Computed values

r²SCAN predicts that Al at the Zn position in tetragonal palladium zinc phosphide Pd8Zn2P in P4/mmm, #123 (substitution level 1/8) has a substitution energy E_sub of -1.23 eV.
r²SCAN predicts that a (11-20) slab of Al1 Ga4 N2 P3 (approximately 7 Å thick, indexed in the ordered unit cell, with As on the outermost P sites) has a computed energy gap of 1.46 eV.
r²SCAN gives Sb at the Te position in monoclinic Cu2 Ge1 Hg1 S3 Te1 in Cm, #8 (substitution level 1/4) a cell spin magnetic moment of 0.903 μB and a largest single-site spin moment (m_max) of 0.153 μB.
GGA-PBEsol predicts that monoclinic Be1 Hg2 Mg2 Se3 Te2 in Cm, #8 has a mean atomic volume of 27.4 Å^3/atom.
WC predicts that neutral Bi on the S site in trigonal potassium bismuth sulfide KBiS2 in P-3m1, #164 (36-atom supercell) has a computed largest Eg near the Fermi energy of 0.727 eV and a computed HOMO-LUMO energy gap ΔEHL of 0.000 eV. Experiment gives undoped KBiS2 (R-3m) a band gap of 1.55 eV (powder, diffuse reflectance).
HSE gives vanadium at the Sc position in AlB2-type ScB2 in P6/mmm, #191 (substitution level 1/8) a substitution energy E_sub of 0.22 eV.
HSE predicts that the (100) surface plane of tetragonal sodium magnesium tin selenide Na2MgSnSe4 in I-4, #82 (13.8 Å slab) has an EA of 3.81 eV.
HSE gives a neutral N vacancy defect (site 1 of 4) in triclinic hafnium zirconium nitride Hf7ZrN8 in P-1, #2 (32-atom supercell) an electronic DOS in a window of about ±0.4 eV centered on the Fermi energy of 0.263 states/eV per atom.
GGA-PBEsol gives orthorhombic manganese niobium germanide MnNb2Ge in Ama2, #40 a mean atomic volume of 14.8 Å^3/atom.
vdW-DF-cx predicts that the (110) surface of ScAu2Al in Fm-3m (6.9 Å film) has a vacuum work function of 3.84 eV.
HSE gives the (110) surface plane of cubic MgAg2Zn intermetallic in Fm-3m, #225 (6.8 Å slab) an electronic DOS in a window of about ±0.2 eV centered on the Fermi energy of 0.364 states/eV per atom.
WC predicts that γ′-Ni3Al in Pm-3m has an electronic DOS in a window of about ±0.4 eV centered on the Fermi energy of 0.945 states/eV per atom, a spin polarisation in the vicinity of the Fermi level of -24.43 % and a largest single-site spin moment (m_max) of 0.259 μB. Experimentally, it has an ordered moment of 0.075 μB (cubic Cu3Au type (L1_2), for Ni, magnetisation).
HSE gives neutral Bi on the In site (4-fold site) in rhombohedral Au2In2SnBi intermetallic in R3m, #160 (24-atom supercell) an electronic DOS in a window of about ±0.4 eV centered on the Fermi energy of 0.351 states/eV per atom.
r2SCAN+rVV10 gives the (010) surface plane of orthorhombic manganese boride Mn2B in Fddd, #70 (3.5 Å slab) (remark: doubtful: it includes the strain energy of another functional's geometry) a specific surface energy of 2.49 J m⁻².
GGA-PBEsol predicts that monoclinic Pb4 Se4 Sn1 Te1 in Cm, #8 (remark: doubtful: it relaxed to a cell whose proportions differ from the given one's by over 8%) has a mean atomic volume of 28.9 Å^3/atom.
DFT-LDA predicts that Ir substituting for Os in UOs3B2 in P6/mmm (16.7% Ir) has an electronic DOS in a window of about ±0.4 eV centered on the Fermi energy of 0.888 states/eV per atom, a cell spin magnetic moment of 0.000 μB and a largest single-site spin moment (m_max) of 0.000 μB.